Zn2SiO4 (I-42m), at 6 GPa
functional: HSE06+BSE
refractive index at 589 nm with excitons: 1.809
expt.: Zn2SiO4 (willemite, R-3) at ambient pressure: refractive index = 1.691 (at 589 nm)

Sr<sub>6</sub>SnO<sub>8</sub> (Fm-3m)
functional: HSE06+BSE
refractive index at 589 nm with excitons: 1.916

BaPbF2Br2 (P4mm)
functional: HSE06+BSE
refractive index at 589 nm with excitons: 2.268

AlSnO<sub>3</sub> (P-31m)
functional: HSE06+BSE
refractive index at 589 nm with excitons: 2.086

KAlO<sub>2</sub> (Pna2<sub>1</sub>), at the lattice parameters of AgAlO<sub>2</sub>
functional: HSE06+BSE
refractive index at 589 nm with excitons: 1.696
expt.: unstrained KAlO2 (cubic, Fd-3m): refractive index = 1.603 (single crystal, at 589 nm)

CaMg<sub>2</sub>CdO<sub>4</sub> (Cmmm)
functional: HSE06+BSE
refractive index at 589 nm with excitons: 2.029

MgSnO<sub>3</sub> (Cmcm)
functional: HSE06+BSE
refractive index at 589 nm with excitons: 2.026

AlB<sub>4</sub>N<sub>5</sub> (I-4), ε<sub>biax</sub> = +4.5% in the (001) plane, all other strains zero
functional: HSE06+BSE
refractive index at 589 nm with excitons: 2.167

MgHgO2 (R-3m), at 8 GPa
functional: G0W0+BSE
refractive index at 589 nm with excitons: 2.578

SnO<sub>2</sub> (C2/m)
functional: HSE06+BSE
refractive index at 589 nm with excitons: 2.013
expt.: SnO2 (P42/mnm): refractive index = 2 (at 589 nm)

InGa<sub>2</sub>AlO<sub>6</sub> (R-3), at 10 GPa
functional: HSE06+BSE
refractive index at 589 nm with excitons: 1.976

chalcopyrite ZnSiN<sub>2</sub>, +2.4% equibiaxial strain in (001)
functional: HSE06+BSE
refractive index at 589 nm with excitons: 2.330
expt.: ZnSiN2 (Pna21): refractive index = 2.179 (film, at 676.4 nm, in the basal plane, TE min guided mode, assumed to be n_x)

Sr<sub>6</sub>HfO<sub>8</sub> (Fm-3m)
functional: G0W0+BSE
refractive index at 589 nm with excitons: 1.945

AlBN2 (R3m), +3% biaxial strain in the (0001) plane, other dimensions held
functional: HSE06+BSE
refractive index at 589 nm with excitons: 2.312

CsRbLu2O4 (P-6m2)
functional: HSE06+BSE
refractive index at 589 nm with excitons: 2.080

PbAsO2I (Cmcm)
functional: G0W0+BSE
refractive index at 589 nm with excitons: 2.653

BaSr<sub>3</sub>Ti<sub>4</sub>O<sub>12</sub> (P4/mmm)
functional: G0W0+BSE
refractive index at 589 nm with excitons: 2.496

wurtzite GaN (P63mc), +3% shear strain between [0001] and [1-100]
functional: HSE06+BSE
refractive index at 589 nm with excitons: 2.461
expt.: unstrained GaN (wurtzite, P63mc): refractive index = 2.35 (at 1000 nm)

Ba<sub>3</sub>HfZr<sub>2</sub>O<sub>9</sub> (P-3m1), under +2.25% shear between [0001] and [11-20]
functional: G0W0+BSE
refractive index at 589 nm with excitons: 2.200

GaB<sub>3</sub>N<sub>4</sub> (P-43m)
functional: HSE06+BSE
refractive index at 589 nm with excitons: 2.181

AlN, under +4.5% shear between [1-100] and [11-20]
functional: HSE06+BSE
refractive index at 589 nm with excitons: 2.213
expt.: unstrained AlN (P63mc): refractive index = 2.2

BiGaSeO<sub>6</sub> (P312)
functional: HSE06+BSE
refractive index at 589 nm with excitons: 2.414

Mg<sub>2</sub>CdZnO<sub>4</sub> (R-3m), at 15 GPa
functional: HSE06+BSE
refractive index at 589 nm with excitons: 1.978

rhombohedral LaAlO3 (R-3c), -1% uniaxial strain along [11-20]
functional: HSE06+BSE
refractive index at 589 nm with excitons: 2.165
expt.: unstrained LaAlO3 (R-3c): refractive index = 2 (at 1240 nm, spectroscopic ellipsometry)

Mg<sub>2</sub>ZnO<sub>3</sub> (I4/mmm), under uniaxial strain of +2.4% in the [110] direction
functional: G0W0+BSE
refractive index at 589 nm with excitons: 1.868

Li<sub>2</sub>InGaTe<sub>4</sub> (I-4), at 8 GPa
functional: HSE06+BSE
refractive index at 589 nm with excitons: 3.089

K<sub>2</sub>HgSe (Fm-3m)
functional: evGW0+BSE
refractive index at 589 nm with excitons: 3.094

Sr<sub>4</sub>SiGeO<sub>8</sub> (F222), under +2.25% shear between [100] and [001]
functional: HSE06+BSE
refractive index at 589 nm with excitons: 1.804

MgZnO2 (R3m)
functional: HSE06+BSE
refractive index at 589 nm with excitons: 2.016

SrAcInO<sub>4</sub> (I4mm)
functional: HSE06+BSE
refractive index at 589 nm with excitons: 2.152

KSr<sub>2</sub>O<sub>6</sub>I (R-3), +1.5% equibiaxial strain in (11-20)
functional: HSE06+BSE
refractive index at 589 nm with excitons: 1.879

YCuOS (P4/nmm), at 5 GPa
functional: HSE06+BSE
refractive index at 589 nm with excitons: 2.747